DFT results

| compound | space group | system | method | result | measured |
|---|---|---|---|---|---|
| tetragonal AlYO₃ | I4/mcm, no. 140 | - | MACE-MPA-0 (machine-learned potential) | min. optical phonon freq. at Γ (imag. as negative) -179.7 cm-1 | - |
| rhombohedral Ti₂BiNaO₆ | R3, no. 146 | +1.6% [0001] uniaxial strain | DFT-PBEsol | min. optical phonon freq. at Γ (imag. as negative) 101.3 cm-1; orientationally averaged electronic relative permittivity εr,∞ 6.534; long-wavelength refractive index n∞ averaged over polarisation directions 2.556; double refraction (ne − no) -0.228 | Ti2BiNaO6 (alloy, R3c): refractive index 2.321 (film, transmission fringes) |
| trigonal GaIn₂NAs₂ | P3m1, no. 156 | - | PET-MAD-S 1.6 (machine-learned potential) | min. optical phonon freq. at Γ (imag. as negative) 28.13 cm-1 | - |
| cubic AlNiFeAg | F4̄3m, no. 216 | - | PET-OMat-S (machine-learned potential) | min. optical phonon freq. at Γ (imag. as negative) 121.0 cm-1 | - |
| HfZr2NbO8 | P-4m2 | - | MACE-MPA-0 (machine-learned potential) | min. optical phonon freq. at Γ (imag. as negative) -70.99 cm-1 | - |
| trigonal SnSi₅ | P3m1, no. 156 | (0001)-plane biaxial strain: +0.5% | DFT-PBE | min. optical phonon freq. at Γ (imag. as negative) 67.25 cm-1 | - |
| Bi2S3 | - | sheet | CHGNet 0.3.0 (machine-learned potential) | min. optical phonon freq. at Γ (imag. as negative) 23.96 cm-1 | - |
| HfS2 | - | sheet, +0.75% biaxial strain in its plane | DFT-PBE | min. optical phonon freq. at Γ (imag. as negative) 140.3 cm-1 | - |
| tetragonal NaCsHI | P4mm, no. 99 | - | WC | min. optical phonon freq. at Γ (imag. as negative) 32.51 cm-1 | - |
| trigonal Cu₃IBr₂ | P3̄m1, no. 164 | - | MACE-MPA-0 (machine-learned potential) | min. optical phonon freq. at Γ (imag. as negative) -50.34 cm-1 | - |
| trigonal Sn₂GeSiO₈ | P3, no. 143 | - | SevenNet-l3i5 (machine-learned potential) | min. optical phonon freq. at Γ (imag. as negative) -78.88 cm-1 | - |
| LuIn3 | Pm-3m | - | vdW-DF-cx | min. optical phonon freq. at Γ (imag. as negative) 88.11 cm-1 | - |